RhSbO4 (I41md) by HSE06 => theoretical band-gap energy 2.01 eV
SrBNCl$_{2}$ (R3m) by r²SCAN+rVV10 => self-trapping energy for holes 0.13 eV, hole polaron level above the VBM 1.28 eV
Cs$_{2}$Pt$_{3}$AgTl$_{4}$ (P6/mmm) by r²SCAN => volumetric mass density 7.41 g cm⁻³, cohesive energy (E$_{coh}$) 3.15 eV/atom, DOS at E$_{F}$ 0.506 per eV per atom
LiPdH (P4/mmm), (110) surface by r²SCAN => vacuum work function 3.97 eV
YBiCl6 (Fdd2) by r²SCAN+rVV10 => ΔH$_{f}$ -1.94 eV/atom
ThTeIF (P2$_{1}$/m) by r²SCAN+D4 => magnetization M 0.00 Bohr magnetons per atom
UGaSi (Imma) by r²SCAN => ΔH$_{f}$ -0.43 eV/atom
Ta-doped MoS$_{2}$ (10^20.5 cm⁻³) grown at 1100 °C with an anion share of 1 by r²SCAN (remark: an upper limit) => decimal logarithm of the compensation charge density in cm⁻³ 12
calcium thiosilicate (Pnma) by an estimate of Eu²⁺'s light (r²SCAN+U ΔSCF and a learned potential's force constants) => estimated Eu²⁺ Stokes shift 0.34 eV, estimated FWHM of the Eu²⁺ emission band at 300 K 232 meV
fourfold vacancy beside Al in HfO2 at Δμ(O) = −3 eV by r²SCAN (Freysoldt) => thermal ionization energy of the first trapped electron 1.44 eV, first-electron relaxation energy 1.26 eV, correlation energy (U) 0.294 eV
praseodymium orthogallate (R$\bar{3}$c) by GGA-PBEsol => ΔH$_{f}$ -2.69 eV/atom
NdTcSi (Pnma) by r²SCAN => volume per atom 19.2 Å3/atom
zinc dichloride (P$\bar{3}$m1) by r²SCAN+rVV10 => ΔH$_{f}$ -1.41 eV/atom [expt.: ZnCl2 (phase not stated): formation enthalpy -415 kJ/mol (298 K)]
CuGaS$_{2}$ with 10^16.5 beryllium dopant atoms per cubic centimetre, synthesized at 925 °C with the anion share set to 1 and the copper share to 1 by r²SCAN (remark: in holes, at the solubility limit) => log10 of the doping limit in cm⁻³ 21.18
CaCo$_{2}$O$_{4}$ (P2$_{1}$/m) by GGA-PBEsol => volume per atom 10.5 Å3/atom
SnF3 (R-3) by r²SCAN => theoretical band-gap energy 3.66 eV